Simulation summary

PtAuAs2 (P-3m1) | rMS-RPBEl | density of states within about 0.2 eV of the Fermi level 0.452 states/eV per atom | mean Fermi velocity 6.057 10⁵ m/s
ScCu7O12 (Im-3), (110) plane strained biaxially by -1.5% | DFT-r2SCAN | density 6.184 g/cm³ | mean distance to the nearest neighbour 1.896 Å | shortest distance from O to its first shell of neighbours 1.846 Å | longest distance from O to its first shell of neighbours 1.942 Å | strain normal to the (110) plane 1.541 %
CsCN5O2 (Cc) | DFT-HSE06 | mean distance from the Cs site to its 8 nearest neighbours 3.300 Å
Sc2CoAl (P4/mmm) | DFT-PBEsol | calculated band gap 0.00 eV
Pb2ZrTiO6 (Fm-3m) | MACE-MPA-0+D3(BJ) (machine-learned potential) | shear modulus (Hill average) 20.17 GPa | Young's modulus (Hill average) 58.25 GPa | elastic constant C11 297.7 GPa | elastic constant C12 109.4 GPa | elastic constant C44 1.19 GPa | Poisson's ratio (Hill average) 0.444; vs measured: PbZr0.5Ti0.5O3 (alloy): shear modulus 30 GPa (ceramic, sample possibly porous)
C8H5NiS5 (P21), pressurized to 3 GPa | DFT-PBEsol | largest spin moment on one atom 0.336 μB
Fr2NaLiSe2 (P-4m2), uniaxially strained by +3% along [100] | r2SCAN+rVV10 | calculated smallest direct gap 2.349 eV
InBPSb (Pmmm) | DFT-PBEsol | formation energy 0.89 eV per atom
orthorhombic In2W3O12, (001) plane strained biaxially by -1.5% | DFT-HSE06 | longest distance from O to its first shell of neighbours 1.769 Å | strain normal to the (001) plane 1.006 %
A15 V3Ir | DFT-r2SCAN | density of states within about 0.2 eV of the Fermi level 0.506 states/eV per atom
TcAgF6 (R-3) | DFT-r2SCAN | density of states within about 0.2 eV of the Fermi level 1.710 states/eV per atom
Ag2TlFeS4 (I-4), lattice parameters set to Ag2TlInS4 values | PBEsol+DMFT | calculated band gap 0.00 eV
La2GeBr2 (P-3m1) | PET-OMAD-S+D3(BJ) (machine-learned potential) (remark: doubtful: it relaxed to a cell whose proportions differ from the given one's by over 8%) | shear modulus (Hill average) 13.58 GPa | Young's modulus (Hill average) 35.76 GPa | elastic constant C11 64.07 GPa | elastic constant C12 36.51 GPa | elastic constant C13 31.02 GPa | elastic constant C33 26.98 GPa
ZrTaAu8 (Cmmm) | WC (remark: doubtful: it includes the strain energy of another functional's geometry) | formation energy -0.14 eV per atom
Ag2GaAsSe4 (I-4) | LAK | formation energy -0.28 eV per atom
YAgSi (P63/mmc) | PET-OMat-S (machine-learned potential) | shear modulus (Hill average) 49.79 GPa | Young's modulus (Hill average) 125.0 GPa | elastic constant C11 177.6 GPa | elastic constant C12 74.04 GPa | elastic constant C13 49.21 GPa | elastic constant C33 104.3 GPa
Ni2Co3Cu3Al2 (Pm) | DFT-PBEsol | magnetic moment 0.46 μB per atom
YLiO2 (P63/mmc) | RS-DDH | onset of strong absorption (10 per μm) 6.596 eV | reflectance at 589 nm 6.836 % | refractive index at 589 nm 1.708 | extinction coefficient at 589 nm 0.000 | refractive index at 193 nm 2.104 | extinction coefficient at 193 nm 0.124
YSe (Fm-3m), lattice parameters set to YS values | v2-sregTM | density of states within about 0.2 eV of the Fermi level 0.430 states/eV per atom | mean Fermi velocity 9.469 10⁵ m/s
Cu3Au-type PdCu3, uniaxially strained by -0.75% along [110] | PET-OMat-S (machine-learned potential) | energy relative to the unstrained cell 0.371 meV/atom | uniaxial stress, positive in tension -1.250 GPa
Gd2C (R-3m), -1% uniaxial strain along [0001] | PBEsol+U | magnetic moment 5.14 μB per atom; vs measured: unstrained Gd2C (anti-CdCl2-type layered rhombohedral, R-3m): saturation moment per atom 5.2 μB (single crystal, 2 K, vibrating sample magnetometry)
BiAs3Se6 (P21/m), (001) plane strained biaxially by -1.5% | DFT-r2SCAN | electron effective mass 0.27 electron masses
Ni2CoGe (F-43m) | PBEsol+DMFT | largest lasting moment of a d shell in the paramagnet 0.427 μB | largest instantaneous moment of a d shell 1.440 μB | mass enhancement of the quasiparticles 1.688
C6N4 (Pm-3m) | DFT (LDA) | volume 6.5 Å³ per atom
BaSrPdAg3Ga4 (I212121), uniaxially strained by +1.5% along [001] | DFT-r2SCAN | volume 22.2 Å³ per atom
VNi5As (P4/mmm) | DFT-HSE06 | magnetic moment 0.28 μB per atom
TiRhCoGe (R3m), (0001) plane strained biaxially by +0.8% | PBEsol+DMFT | largest lasting moment of a d shell in the paramagnet 0.995 μB | largest instantaneous moment of a d shell 1.568 μB
CrPt2In (P4/mmm), (001) plane strained biaxially by -2.4% | PBEsol+DMFT | calculated band gap 0.00 eV
Lu6TeO12 (R-3) | HLE16 | electron effective mass 1.26 electron masses
Ti2TaC (P63/mmc), pressurized to 5 GPa | AM05 | calculated band gap 0.00 eV
TaWCo6 (Pmm2), (001) plane strained biaxially by +2% | DFT-HSE06 | calculated band gap 0.00 eV
In2Ga2PAs3 (Cmm2), P1 ordering, 67% unlike pairs | PET-MAD-S 1.6 (machine-learned potential) | energy relative to the Cmm2 order 0.047 meV/atom